Simulation summary

## chalcopyrite cadmium germanium diphosphide (space group I4̄2d)
HSEsol, of the electrons alone, at long wavelengths results
Δn: 0.012
refractive index n: 3.159
observed: size of the birefringence = 0.0135 (at 2100 nm, optically positive, prism), refractive index = 3.15 (chalcopyrite, at 10600 nm)

## tetragonal Cr₂Mn₃Ga (space group P4/mmm), (001) surface plane
r2SCAN results
work function Φ: 4.44 eV

## orthorhombic Ca₂InN (space group Cmcm), (150) surface plane
r2SCAN results
work function Φ: 2.95 eV

## trigonal InSnS₃ (space group P3̄1m), bands: hse06, direction: fastest, kelvin: 300, field: 100, length: 50, deformation: 1.85
ensemble Monte Carlo (on r2SCAN's valleys corrected by HSE06, with an input set by hand) results
remark: with an input chosen by hand, with the atoms held under strain
maximum electron drift velocity: 1.531 10⁷ cm/s
E-field to attain 90% of max. electron velocity: 40 kV/cm
field strength at which the electron drift velocity vd peaks: 55 kV/cm
relative decrease in electron velocity between the peak-velocity field and twice that field: 30 %
electron drift velocity at 100 kV/cm: 1.16 10⁷ cm/s
mean electron energy ⟨E⟩ (F = 100 kV/cm): 0.523 eV

## monoclinic InB₃O₆ (space group C2)
r2SCAN results
magnetic moment: 0.00 μ_B/atom

## hexagonal TiAl₃C₃ (space group P6₃/mmc)
r2SCAN, from the Fermi surface results
average plasma frequency ωp: 3.76 eV

## SrIn2Se4 (space group Fddd)
r2SCAN+rVV10 results
G: 19 GPa
Young modulus: 48 GPa

## orthorhombic dibarium silicate
Boltzmann equation in r2SCAN results
relative coherence contribution to the lattice thermal conductivity at 300 K (BTE, r2SCAN): 28.42 %
κL,max/κL,min (r2SCAN, 300 K): 1.25
minimum over directions of the r2SCAN lattice thermal conductivity (LTC) at 300 K: 1.01 W/(m K)
mean phonon Γ/ω (r2SCAN, 300 K): 4.9 %
average lattice thermal conductivity at 300 K from the Boltzmann transport equation with r2SCAN: 1.14 W/(m K)